- Hf₂N₃Y (112̄0) (P3̄m1), 6.5 Å film: HSE06 E_vac − EF 3.01 eV
- BCoMg (P4/nmm): MACE-MPA-0 (machine-learned potential) K0 87 GPa
- AuW (110) (Pm3̄m), 9.0 Å film: optB88-vdW (remark: doubtful: it includes the strain energy of another functional's geometry) γ_surf 0.84 J/m2
- Pd₄Ru₃ (C2/m): BEEF-vdW volume per atom 14.9 Å³ per atom
- GaO₃Si (P3̄1m): LAK orientationally averaged effective hole mass (harmonic average) 0.617 m₀
- AuIn₂NiPd (112̄0) (P3m1), 4.3 Å film: HSE06 (remark: doubtful) E_vac − EF 4.32 eV
- Mo₄NbW₅ (P4/mmm): HISS computed band gap 0.00 eV
- 2H-S₂W (P6₃/mmc), neutral Sᵢ center, 24-atom cell, W-rich: r2SCAN (remark: doubtful: it includes the strain energy of another functional's geometry) formation energy E_f 4.68 eV
- La3Pd2Au3 (Cmcm), (010) surface, 10.5 Å film: PBEsol electronic DOS in a window of about ±0.2 eV centered on the Fermi energy 0.643 states/eV per atom
- GeSSe (P2₁/c), two-dimensional crystal, 1 layer: r²SCAN+rVV10 conduction band minimum below the vacuum level 3.65 eV
- CoNbP (101̄0) (P6̄2m), 15.6 Å film: HSE06 E_vac − EF 3.71 eV
- B2 LaTl: HSE06 computed band gap 0.00 eV
- C15 Fe₂Yb, Zn(Fe) center, 1 in 16: HSE06 electronic DOS in a window of about ±0.4 eV centered on the Fermi energy 0.683 states/eV per atom, spin polarisation in the vicinity of the Fermi level -73.25 %, net spin magnetization integrated over the cell 35.91 μB, largest atomic spin magnetic moment 2.801 μB
- CoCrFeO₄ (Imma), Pb(Fe) center, 1 in 4: r²SCAN+rVV10 (remark: not the ground state; doubtful: it includes the strain energy of another functional's geometry) substitution energy E_sub 1.75 eV
- VMo2C2 (R-3m), (11-20) surface, 7.4 Å film: HSE06 E_vac − EF 4.03 eV
- HfPd₉Zn₂ (P4/mmm), Fe(Pd) center (site 3 of 4), 1 in 18: r2SCAN substitution energy E_sub -0.11 eV
- Ru₇Si₆Zr₄ (Im3̄m), neutral Si(Ru) center (12-fold site), 34-atom cell: PBEsol electronic DOS in a window of about ±0.4 eV centered on the Fermi energy 0.516 states/eV per atom
- BiLaY (100) (P4/nmm), 4.6 Å film: LDA (remark: doubtful: it includes the strain energy of another functional's geometry) γ_surf 1.05 J/m2
- Au₂Mg₄Zn (R3̄m), In(Zn) center, 1 in 7: r²SCAN+SOC (remark: doubtful: it includes the strain energy of another functional's geometry) substitution energy E_sub 0.16 eV
- Ag7PdAl (Imm2): r2SCAN volume per atom 16.7 Å³ per atom
- Bi₅S₄SbTe₅ (P3m1), As(S) center (site 1 of 4), 1 in 12: HSE06+D3(BJ) substitution energy E_sub 1.20 eV
- AlO₄W (C2/m): r2SCAN computed largest energy gap near the Fermi level 1.405 eV, computed HOMO-LUMO gap 1.405 eV
- GeSe (010) (Imm2), 15.8 Å film: optB88-vdW E_vac − E_VBM 5.30 eV; vs observed: GeSe (orthorhombic (GeS-type, Pnma)): ionisation energy 5.47 eV (photoemission)
- Ni₃Pt₄W₂ (C2/m): rMS-RPBEl electronic DOS in a window of about ±0.4 eV centered on the Fermi energy 0.545 states/eV per atom
- PdPt₃Se₈ (R3̄m): r²SCAN+D3(BJ) electronic DOS in a window of about ±0.4 eV centered on the Fermi energy 0.130 states/eV per atom
- NbO₅V (Pmn2₁), Hf(Nb) center, 25% Hf: HSE06 computed largest energy gap near the Fermi level 2.765 eV, computed HOMO-LUMO gap 2.765 eV, net spin magnetization integrated over the cell 1 μB, largest atomic spin magnetic moment 0.853 μB
- Al₃Ru₂ (I4/mmm), Li(Ru) center, 5.56% Li: r2SCAN electronic DOS in a window of about ±0.4 eV centered on the Fermi energy 0.271 states/eV per atom
- Co₂NiRb₂S₄ (Fmmm), Pd(Ni) center, 1 in 4: PET-OMat-S (machine-learned potential) substitution energy E_sub 0.07 eV
- Cl₂PtTe (P1̄), two-dimensional crystal, 2 layers: rev-vdW-DF2 electron band mass 0.80 m₀
- Cs₂F₅Mo (P4/mmm), neutral V(F) center (5-fold site), 32-atom cell, from the pure elements: r2SCAN formation energy E_f 5.63 eV
- CoSnU (P6̄2m): LDA magnetization M 0.62 Bohr magnetons per atom; vs observed: saturation moment per atom 0.4033 μB
- Au3In2Sb (Cmcm), (010) surface, 11.1 Å film: MGGAC (remark: doubtful) electronic DOS in a window of about ±0.2 eV centered on the Fermi energy 0.443 states/eV per atom